NaMoCl₆ (space group R3̄, no. 148), neutral Cl interstitial, relative to the pure elements, supercell of 32 atoms by PBEsol → formation energy 0.52 eV
MgCd₃Zn₂S₆ (space group Cm, no. 8) by LC-ωPBE → calculated band gap 8.01 eV
Hf3S3Se2Te (space group P3m1), As substituting for Te, 1 in 4 by HSE06+D3(BJ) (remark: doubtful) → substitution energy 1.20 eV
cubic KTO, neutral O interstitial, relative to the pure elements, supercell of 40 atoms by LDA (remark: doubtful: it includes the strain energy of another functional's geometry) → formation energy 1.26 eV
NiSn₃(0001) surface (space group P6₃/m, no. 176), 7.9 Å thick by r2SCAN → mean distance to the nearest neighbour 2.625 Å, distance between the film's outermost nuclei 6.040 Å, shortest distance between two atoms 2.555 Å
Zr₃V₂Ge₃ (space group P6₃/mcm, no. 193), neutral Zr interstitial, 32 atoms/cell by r2SCAN → largest shift of a host atom 2.847 Å
Co2PtNi2Al3 (space group Cmmm), neutral Ni vacancy, 32-atom cell by r2SCAN → density of states within about 0.4 eV of the Fermi level 0.765 states/eV per atom
NiV₂S₄(010) surface (space group C2/m, no. 12), 4.8 Å thick by r2SCAN → density of states within about 0.2 eV of the Fermi level 0.552 states/eV per atom
Sc₄AgIn₂Ga(101̄0) surface (space group R3̄m, no. 166), 4.2 Å thick by r2SCAN → mean distance to the nearest neighbour 2.835 Å, distance between the film's outermost nuclei 3.366 Å, shortest distance between two atoms 2.705 Å
ordered Zr₀.₅Ti₁.₅Ge (space group Fmm2, no. 42) by r2SCAN → volume 17.2 Å³ per atom
AlB2-type manganese diboride (space group P6/mmm, no. 191) by r2SCAN+SOC → density of states within about 0.4 eV of the Fermi level 0.145 states/eV per atom, largest spin moment on one atom 3.055 μB, largest orbital moment on one atom, in size 0.004 μB [experimental value: ordered moment 2.6 μB (for Mn, by neutron diffraction)]
Y2LuScO6 (space group P-6m2), neutral Y interstitial, 30-atom cell by MS-PBEl (remark: doubtful: the moment doesn't fit the electron count, so bands are partly filled on this k-mesh) → net spin moment of the cell 0.748 μB, largest spin moment on one atom 0.071 μB
TaNb₅Se₂₄I₂ (space group Cccm, no. 66) by r2SCAN (remark: doubtful: the cell and its end members may not have kept one structure) → energy of mixing from Nb3Se12I and Ta3Se12I in the P4/mnc structure -3.683 meV/atom
HfTi₄C₂N₃ (space group I4mm, no. 107), Nb-for-Hf substitution, 1 out of 5 by MACE-MPA-0 (machine-learned potential) → substitution energy 1.65 eV
Y2AgCu4Ga3 (space group C222), Sn substituting for Ga (4-fold site), 1 in 9 by r2SCAN → substitution energy -0.06 eV
V₁₁Ru(001) surface (space group Immm, no. 71), 18.7 Å thick by SOGGA → density of states within about 0.2 eV of the Fermi level 1.319 states/eV per atom